DFT results

cubic lithium zinc antimonide (temperature: 300) was studied in Boltzmann equation in PET-MAD (on a structure that the potential relaxed and DFT didn't), where its directionally averaged lattice contribution to the thermal conductivity at 300 K (MLFF + BTE) equals 6.60 W m⁻¹ K⁻¹, its maximum directional lattice thermal conductivity κ_lat at T = 300 K (BTE with MLIP force constants) equals 6.60 W m⁻¹ K⁻¹, its lattice contribution to the thermal conductivity at 300 K, minimized over direction (Boltzmann equation, ML interatomic potential) equals 6.60 W m⁻¹ K⁻¹, its max/min LTC anisotropy at 300 K (MLIP-BTE) equals 1.00, its orientation-averaged phonon thermal conductivity at 300 K excluding phonon-isotope scattering (BTE with MLIP force constants) equals 6.70 W m⁻¹ K⁻¹ and its mean relative phonon linewidth at 300 K (BTE, machine-learning potential) equals 1.4 %.
As measured, NaZnSb (P4/nmm) has a thermal conductivity of 1.5 W/(m K) (polycrystal, 100% dense, 295 K, less the electrons' part, total less Wiedemann-Franz part). NaZnSb (sodium zinc antimonide) (space group No. 129) (temperature: 300) was studied in Boltzmann equation in PET-MAD (on a structure that the potential relaxed and DFT didn't), where its directionally averaged lattice contribution to the thermal conductivity at 300 K (MLFF + BTE) equals 1.50 W m⁻¹ K⁻¹, its maximum directional lattice thermal conductivity κ_lat at T = 300 K (BTE with MLIP force constants) equals 1.70 W m⁻¹ K⁻¹, its lattice contribution to the thermal conductivity at 300 K, minimized over direction (Boltzmann equation, ML interatomic potential) equals 1.00 W m⁻¹ K⁻¹, its max/min LTC anisotropy at 300 K (MLIP-BTE) equals 1.68, its orientation-averaged phonon thermal conductivity at 300 K excluding phonon-isotope scattering (BTE with MLIP force constants) equals 1.50 W m⁻¹ K⁻¹ and its mean relative phonon linewidth at 300 K (BTE, machine-learning potential) equals 4.3 %.